Calculations on tetragonal Hf1 O5 W1 in No. 107 (P = 20 GPa) with r2SCAN+rVV10 yield a cell volume per atom of 13.7 Å³ per atom.
With r2SCAN meta-GGA, we obtain for wurtzite InSb in No. 186 a cell volume per atom of 35.3 Å³ per atom. Experimentally, InSb (F-43m) has a volume of 33.85 Å³/atom (diffraction).
Calculations on NbMnGe in P-62m with DFT (PBEsol) yield a cell volume per atom of 14.1 Å³ per atom. As measured, it has a volume of 14.94 Å³/atom (diffraction).
Calculations on tetragonal O10 Sb1 Ta1 V2 in No. 75 with DFT (PBEsol) yield a cell volume per atom of 12.7 Å³ per atom.
Calculations on SnZn3Hf4O12 in Im-3 (+1.6% uniaxial strain along [110]) with PET-OMat-S (machine-learned potential) yield a cell volume per atom of 12.3 Å³ per atom.
With Tersoff (force field), we obtain for rhombohedral ordered Ge0.25Si0.75 in No. 160 (P = 1.5 GPa) a cell volume per atom of 20.3 Å³ per atom.
With PW91, we obtain for HfZrO4 in Pc a cell volume per atom of 11.5 Å³ per atom.
Calculations on Hf4TiN5 in I4/mmm with DFT (PBE) yield a cell volume per atom of 11.3 Å³ per atom.
With r2SCAN meta-GGA, we obtain for tetragonal K1 La1 O6 Ru2 in No. 121 a cell volume per atom of 12.1 Å³ per atom.
With DFT (PBEsol), we obtain for monoclinic Ba1 O3 S1 in No. 11 a cell volume per atom of 16.0 Å³ per atom.
Calculations on trigonal C1 Ge1 in No. 156 with optB88-vdW yield a cell volume per atom of 12.5 Å³ per atom.
With r2SCAN meta-GGA, we obtain for rhombohedral ordered RuGe0.25Si0.75 in No. 146 (biaxial ε_∥ = +3.6%, (11-20) plane) a cell volume per atom of 14.0 Å³ per atom.
With PET-OMat-S (machine-learned potential), we obtain for cubic Pd in No. 225 (P = 6 GPa) a cell volume per atom of 14.8 Å³ per atom. Experiment gives Pd (Fm-3m) at ambient pressure a volume of 14.75 Å³/atom (diffraction).
Calculations on hexagonal C2 Si1 Ta1 Ti2 in No. 186 (biaxial ε_∥ = +1.5%, (0001) plane) with DFT (PBE) yield a cell volume per atom of 12.5 Å³ per atom.
Calculations on TlTaO4 in Cmc21 with DFT (PBE) yield a cell volume per atom of 14.4 Å³ per atom.
Calculations on cubic Pt3Al with DFT-LDA yield a cell volume per atom of 14.3 Å³ per atom.
Calculations on PtPd2NiSi4 in Pm (+3% biaxial strain in the (001) plane) with PET-OMat-S (machine-learned potential) yield a cell volume per atom of 14.8 Å³ per atom.
Calculations on sodalite-type MgO with r2SCAN meta-GGA yield a cell volume per atom of 14.4 Å³ per atom. In experiments on MgO (Fm-3m), the volume is 9.33 Å³/atom (298 K, diffraction).
With r2SCAN meta-GGA, we obtain for hexagonal Ga2 La1 in No. 191 a cell volume per atom of 24.0 Å³ per atom. In experiments on it, the volume is 23.71 Å³/atom (diffraction).
Calculations on half-Heusler TiNiSn in No. 216 with DFT (PBEsol) yield a cell volume per atom of 16.8 Å³ per atom. As measured, TiNiSn (F-43m) has a volume of 17.44 Å³/atom (diffraction).
With PET-MAD-S 1.6 (machine-learned potential), we obtain for zinc-blende CdTe in F-43m a cell volume per atom of 35.2 Å³ per atom. When CdTe (F-43m) is measured, the volume is 34.01 Å³/atom (diffraction).
With DFT (PBEsol), we obtain for tetragonal Bi1 O6 Sc1 Sn2 in No. 123 a cell volume per atom of 14.0 Å³ per atom.
Calculations on Bi2Sb4SeTe8 in Cm (+3% biaxial strain in the (100) plane) with r2SCAN+D3(BJ) yield a cell volume per atom of 33.8 Å³ per atom.
Calculations on RbKAu2 in Fm-3m with DFT (PBE) yield a cell volume per atom of 34.7 Å³ per atom.
Calculations on orthorhombic ordered PbZr0.5Ti0.5O3 in No. 25 with PET-MAD-S 1.6 (machine-learned potential) yield a cell volume per atom of 13.8 Å³ per atom.
Calculations on monoclinic Pt1 S4 Sn1 in No. 10 with PBE+D3(BJ) yield a cell volume per atom of 20.0 Å³ per atom.
Calculations on tetragonal ordered Sc0.5In0.5N in No. 123 (under uniaxial strain of -0.5% in the [100] direction) with PET-MAD-S 1.6 (machine-learned potential) yield a cell volume per atom of 11.9 Å³ per atom.
With MACE-MPA-0 (machine-learned potential), we obtain for rhombohedral Ni1 Ru1 Si4 in No. 166 a cell volume per atom of 14.3 Å³ per atom.
Calculations on hexagonal Pt1 Si1 in No. 186 with DFT (PBE) yield a cell volume per atom of 19.6 Å³ per atom. Measurements on Pt1 Si1 (Pnma) find a volume of 14.79 Å³/atom (diffraction).
Calculations on rhombohedral Au1 Fe6 Sn4 in No. 166 with PET-OMat-S (machine-learned potential) yield a cell volume per atom of 16.6 Å³ per atom.
With MACE-MPA-0 (machine-learned potential), we obtain for Ga2AlN3 in Cm a cell volume per atom of 11.4 Å³ per atom.
Calculations on orthorhombic Ge2 Pb1 Sn1 in No. 25 (biaxial ε_∥ = -0.8%, (100) plane) with PET-OMAD-S (machine-learned potential) yield a cell volume per atom of 29.8 Å³ per atom.